Within GGA-PBEsol, TiInF6 in R-3m (remark: doubtful) is found to have a volume of 12 Å³ per atom. Within r2SCAN meta-GGA, TiCu2Al in Fm-3m (-1.2% (111) biaxial strain) is found to have a volume of 13 Å³ per atom. In experiments on unstrained TiCu2Al (Fm-3m), the volume is 13.66 Å³/atom (diffraction). Within PET-OMat-S (machine-learned potential), Rb2NaSmCl6 in Fm-3m is found to have a volume of 32 Å³ per atom. Within r²SCAN+rVV10, Pb3Cd2S5 in R3m is found to have a hole mass (harmonic mean over directions) of 0.872 m_e.